Calculated properties

TaMoN2 (P-6m2), at 6 GPa by PBE => calculated E_gap 0.00 eV
ZnTe (F-43m), -4.5% uniaxial strain along [110] by GW (G0W0 from PBE) => calculated E_gap 1.79 eV; vs lab value: unstrained ZnTe (cubic, F-43m): band gap 2.26 eV (300 K)
ScAlO3 (scandium aluminate) (R32) by HSE06 => calculated E_gap 6.25 eV
ScGaAl2O6 (scandium gallium aluminum oxide) (R3) by revTPSS => calculated E_gap 4.80 eV
normal spinel magnesium gallate, (001) biaxial strain, ε = +1.5% by PBE0@PBE => calculated E_gap 5.88 eV
2H-PbI2 (P-3m1), -2.25% biaxial strain in the (0001) plane by LDA => calculated E_gap 1.92 eV; vs lab value: unstrained PbI2 (hexagonal, P-3m1): band gap 2.3 eV (300 K, direct)
YOCl (P4/nmm), on the lattice of CeOCl by PBEsol => calculated E_gap 4.56 eV
Ta2MoGeSi5 (Cm) by r2SCAN => calculated E_gap 0.00 eV
K2PtH4 (potassium platinum hydride) (I4/mmm), [100] axis strained by -2.4%, remaining dimensions unchanged by HSE06@PBE => calculated E_gap 3.83 eV
MnFePt3Ni3 intermetallic (P-4m2), (001) biaxial strain, ε = -1.5% by PBE => calculated E_gap 0.00 eV
Ba2YNbO6 (BYNO) (Fm-3m) by r2SCAN => calculated E_gap 3.44 eV; vs lab value: band gap 3.8 eV (powder, diffuse reflectance)
Sc5InN6 (scandium indium nitride) (P2/m), (001) biaxial strain, ε = +0.8% by WC => calculated E_gap 0.41 eV